FeCo₂(102) slab [P4/mmm] by r²SCAN → electron work function 4.47 eV
Cu2BeSnS4 [I-42m] by r²SCAN → mean atomic volume 18.3 Å^3/atom
CuSb₃ [R3̄m] by r2SCAN+rVV10 → calculated bandgap 0.00 eV
delta-TaN [Fm-3m] by r2SCAN+rVV10 → mean atomic volume 10.6 Å^3/atom; vs experiment: TaN (P6/mmm): volume = 11.31 Å³/atom (diffraction)
ScInTe₃ [Pnma] by r²SCAN → net magnetization 0.00 Bohr magnetons per atom
Y3Se2S2 [C2/m] by r²SCAN → ρ(300 K) for 8 nm × 8 nm wire (r2SCAN, SOC-corrected where applicable) 47.4 micro-ohm cm, r2SCAN Drude scattering time τ of electrons at room temperature, including any SOC correction 13.2 fs, phonon-limited resistivity at 77 K from the Ziman formula (r2SCAN, including any spin-orbit correction) 5.83 micro-ohm cm, r2SCAN plasma energy including any spin-orbit correction 3.11 eV, temperature coefficient of the phonon-limited resistivity at room temperature (r2SCAN, with any spin-orbit correction) 0.366 % per K, resistivity anisotropy ρ_max/ρ_min 2.06
Ti5Ge3 [P63/mcm] by r2SCAN with the coupling to phonons → Sommerfeld coefficient γ (r2SCAN, SOC-corrected where applicable) 11.66 mJ/(mol K²)
SrPtO₃ [Pm3̄m] by r2SCAN, from the optical spectrum → intraband plasma energy ħω_p 4.28 eV
tricalcium tungstate [R3̄] by r2SCAN+U → crystallographic density D_x 4.79 g/cc, energy relative to competing phases -58 meV/atom
MnFeGe2 [P21], double counting: fixed, bands: r2scan, kelvin: 600 by r2SCAN+DMFT at 600 K with a fixed double counting, paramagnetic, with an assumed rate for phonons → ρ(T = 600 K) calculated within DMFT 237 micro-ohm cm
Pd₄Te(100) slab [Fdd2] by r²SCAN → surface energy per unit area 0.99 J m⁻²
CaSb₄Te₇ [P3̄m1] by Boltzmann equation in r2SCAN+rVV10 → wave-like tunneling fraction of the lattice thermal conductivity at room temperature from the Boltzmann transport equation with r2SCAN 11.61 %, ratio of maximum to minimum directional lattice thermal conductivity at room temperature from the Boltzmann transport equation with the r2SCAN functional 3.89, lattice thermal conductivity along the least conductive direction at room temperature (BTE, r2SCAN) 0.49 W/mK, mean ratio of phonon line width to phonon frequency at room temperature (DFT-BTE, r2SCAN) 2.51 %, directionally averaged lattice thermal conductivity κ_L at room temperature from the r2SCAN phonon BTE 1.43 W/mK
rock-salt hafnium nitride(100) slab [Fm3̄m] by PBEsol → electron work function 2.34 eV; vs experiment: HfN (Fm-3m): work function = 3.7 eV
Zr₃SnO₈ [P2], temperature: 300 by r²SCAN → r2SCAN-BTE phonon thermal conductivity at room temperature, maximised over all directions 9.43 W/mK, isotropic average of the lattice thermal conductivity tensor at room temperature without isotopic disorder (phonon Boltzmann equation, r2SCAN meta-GGA) 7.89 W/mK, four-phonon (4ph) share of scattering among the phonons responsible for heat transport at room temperature from the Peierls–Boltzmann equation in r2SCAN 3.0 %, Λ_50 at room temperature (phonon BTE, r2SCAN) 27.5 nm, lattice contribution to the thermal conductivity along a at room temperature (Boltzmann transport, r2SCAN functional) 9.33 W/mK, lattice thermal cond. κ_latt ∥ b (T = 300 K, r2SCAN, Boltzmann eq.) 5.88 W/mK
PZT 20/80 [Cmm2] by r²SCAN → net magnetization 0.00 Bohr magnetons per atom
BaLaMgRuO₆(110) slab [F4̄3m] by r²SCAN (remark: may be polar) → surface energy per unit area 2.58 J m⁻²